DFT results

When orthorhombic NiSi<sub>2</sub>Zr (#63) is calculated with r2SCAN, the a-axis length is 3.698 Å, the b-axis length is 16.46 Å, the lattice constant c is 3.819 Å, the volumetric mass density is 5.889 g/cm3 and the mean nearest-neighbour (NN) spacing is 2.358 Å.
When hexagonal AlCd<sub>4</sub>GaPd<sub>2</sub> (#187) ((0001) plane strained biaxially by -2.4%) is calculated with HSE06, the N(E) within ~0.2 eV of E<sub>F</sub> is 0.168 states/eV per atom.
When SiTe (P63mc) is calculated with r2SCAN, the N(E) within ~0.2 eV of E<sub>F</sub> is 0.381 states/eV per atom and the average band velocity magnitude at E<sub>F</sub> is 3.196 10⁵ m/s.
In experiments on unstrained Ir3Mo (P63/mmc), the volume is 14.29 Å³/atom (diffraction). When D019 Ir<sub>3</sub>Mo (under uniaxial strain of +3% in the [1-100] direction) is calculated with revTPSS, the average volume per atom is 14.5 Å^3/atom.